First-principles data

Formula, Symmetry, Case, Method, Remark, Result, lab value
CdZn2STe2(11-20) surface, No. 156, 6.4-Å-thick slab, GGA-PBEsol, -, electron affinity 3.72 eV, -
HfPdAgIn, F-43m, "(110) surface, 4.7 Å film", r2SCAN meta-GGA, -, density of states within about 0.2 eV of the Fermi level 0.632 states/eV per atom, -
Mn3CuAl4, P4/mmm, "Cd substituting for Mn (site 2 of 2), 1 in 12", MACE-MPA-0 (machine-learned potential), -, substitution energy 1.70 eV, -
Cd2Ga8P8SeS, Pm, -, GAM, doubtful: it includes the strain energy of another functional's geometry, formation energy -0.35 eV per atom, -
Li2O, No. 225, -, HSE06 hybrid DFT, -, computed widest gap near the Fermi level 6.636 eV; computed gap between filled and empty levels 6.636 eV, band gap 8.0 eV
Pt2NiGa, No. 123, "Sn-on-Ga substitution, on 1 of 8 sublattice sites", optB86b-vdW, doubtful: it includes the strain energy of another functional's geometry, substitution energy 0.37 eV, -
Sc4IrCu2Al, R-3m, "(10-10) surface, 4.0 Å film", GGA-PBEsol, -, work function 3.29 eV, -
Ga6NP3As2, No. 6, "neutral native P interstitial, 24-atom simulation cell", r2SCAN meta-GGA, -, largest shift of a host atom 0.928 Å, -
Na4TlI5, Immm, -, r2SCAN meta-GGA, -, computed widest gap near the Fermi level 3.474 eV; computed gap between filled and empty levels 3.474 eV, -
SnGeTe3, No. 162, -, rVV10, -, density of states within about 0.4 eV of the Fermi level 0.420 states/eV per atom, -
Ru5Pt7, No. 8, "neutral Pt vacancy (site 4 of 7), 36-atom supercell, Pt-rich conditions", GGA-PBEsol, -, formation energy 1.84 eV, -
TiRhPtZn(100) surface, No. 119, 8.0-Å-thick slab, r2SCAN meta-GGA, -, mean distance to the nearest neighbour 2.600 Å; distance between the film's outermost nuclei 6.529 Å; shortest distance between two atoms 2.516 Å, -